ordered Sn$_{0.25}$Si$_{0.75}$ [Fmm2, no. 42] by hybrid DFT (HSE06) -> computed energy band gap 0.62 eV
CRuZr$_2$ [P6$_3$/mmc, no. 194], neutral native Ru interstitial (Ru$_{\mathrm{i}}$), relative to the pure elements, supercell of 32 atoms by DFT (LDA) (remark: doubtful: it includes the strain energy of another functional's geometry) -> formation enthalpy -0.06 eV
OSZn$_2$ [P-4m2, no. 115] by BLYP -> excess enthalpy over a mechanical mixture of F-43m ZnO and F-43m ZnS 117.1 meV per atom, Poisson's ratio ν$_H$ in the Hill approximation 0.330, polycrystalline longitudinal sound velocity 5.346 km/s, S-wave velocity of the polycrystalline material 2.691 km/s, Debye temperature from elastic constants 351.1 K
O$_5$Ta$_2$ [Pbam, no. 55], neutral vacant O site (Va$_{\mathrm{O}}$) (site 3 of 3), 28-site supercell by DFT (PBEsol) -> average outward movement of the atoms coordinating the defect site -0.231 Å, maximum host-atom displacement Δr$_{max}$ 0.480 Å
Ge2STe [Cm] by HSE06@PBE -> computed E$_g$^dir 0.764 eV
MgS$_4$Sc$_2$ [Fd-3m, no. 227] by DFT (PBEsol) -> average volume per atom 21.2 Å³/atom [experiment: volume = 21.43 Å³/atom (diffraction)]
Cd3ZnSeS3 [Pmm2] by DFT (PBE) -> enthalpy of formation -0.68 eV per atom
thortveitite-type O$_7$Sc$_2$Si$_2$ by rigid-ion Morse (force field) -> average volume per atom 11.7 Å³/atom [experiment: volume = 11.47 Å³/atom (diffraction)]
cubic BaCl2 [Fm-3m], (110) surface, 15.5 Å film by DFT (r2SCAN) -> VBM depth below vacuum 6.48 eV
CdCu$_2$O$_4$Sn [P312, no. 149], neutral vacant O site (Va$_{\mathrm{O}}$) (3-fold site), 24-site supercell by DFT (PBE) (remark: doubtful: the average over energy may be far from the value at the Fermi level itself, and can even change the other way) -> density of electronic states g(E) within roughly 0.4 eV on either side of the Fermi level 0.176 states/eV per atom
ordered Mg$_{0.5}$Zn$_{0.5}$(001) surface [C2/m, no. 12], 4.6-Å-thick slab by PET-MAD-S 1.6 (machine-learned potential) -> surface formation energy 0.91 J m-2
fluorite-type NiSi$_2$, neutral Si antisite on the Ni site (Si$_{\mathrm{Ni}}$), Si-rich environment, 24 atoms per supercell by DFT (LDA) (remark: doubtful: it includes the strain energy of another functional's geometry) -> formation enthalpy 1.38 eV